At the r²SCAN level, KInSe2 (I-42d) shows an E_form of -1.08 eV atom⁻¹. According to r²SCAN, Sc5Te6 (C2/m) has an E_form of -1.40 eV atom⁻¹. At the HSE06 level, 1:2 ordered perovskite barium magnesium tantalum oxide shows an E_form of -3.12 eV atom⁻¹. According to r²SCAN, Zr3Cd3O (Fd-3m) has an E_form of -0.89 eV atom⁻¹. At the r2SCAN+rVV10 level, Nb2MoO6 (P-31m) shows an E_form of -2.52 eV atom⁻¹. At the r2SCAN+U level, kieserite-type CoSO4·H2O shows an E_form of -1.43 eV atom⁻¹. When it is measured, the formation enthalpy is -1199 kJ/mol for CoH2SO5 (298.15 K, compiled experimental value). According to r²SCAN, CaCu2Ga2 (I4/mmm) has an E_form of -0.30 eV atom⁻¹. At the r²SCAN level, Y3BiSe2 (C2/m) shows an E_form of -1.69 eV atom⁻¹.